Calculated properties

Crystal	Symmetry	System	Method	Remark	Result	expt.
CaMg5P4	P-3m1	+1.6% isotropic strain within the (0001) plane	HSE06	-	calculated lowest direct bandgap 2.544 eV; energy relative to the unstrained structure 4.850 meV per atom; ⟨σ∥⟩ (tension positive) 2.314 GPa	-
FrNa2AsS4	I-42m	-	PBEsol	-	calculated lowest direct bandgap 2.035 eV	-
NaCaLaBr6	P3	(11-20) biaxial strain, ε∥ = -2.25%, ε⊥ = 0	SCAN0	-	calculated lowest direct bandgap 5.979 eV	-
HfTi2C3	P3m1	-	DD-RSH-CAM	-	calculated lowest direct bandgap 0.958 eV	-
wurtzite AlN	P63mc	-	PBEsol+D3(BJ)	-	calculated lowest direct bandgap 4.330 eV	band gap 6.2 eV (adamantine, 300 K)
Ag2CuSbO4	P1	-	HSE06	doubtful	calculated lowest direct bandgap 0.972 eV	-
Zn3S2Se	P3m1	-1.5% isotropic strain within the (0001) plane	PBE0@PBE	-	calculated lowest direct bandgap 3.412 eV	-
MgZnO2	R3m	-1% biaxial strain in the (0001) plane	HSE06	-	calculated lowest direct bandgap 3.197 eV	MgZnO2 (alloy, P63mc): band gap 4.5 eV (film)
Sn2Pb3Se2Te3	R3m	-	HSE06	-	calculated lowest direct bandgap 0.616 eV	-
monoclinic AlNbO4	-	(001) biaxial strain, ε∥ = +2%, ε⊥ = 0	HSE06	-	calculated lowest direct bandgap 5.301 eV	-
BaScSe2F	P4/mmm	-	HSE06	-	calculated lowest direct bandgap 2.098 eV	-
ScIn2N3	P-3m1	-1.5% isotropic strain within the (0001) plane	TASK	-	calculated lowest direct bandgap 2.127 eV	-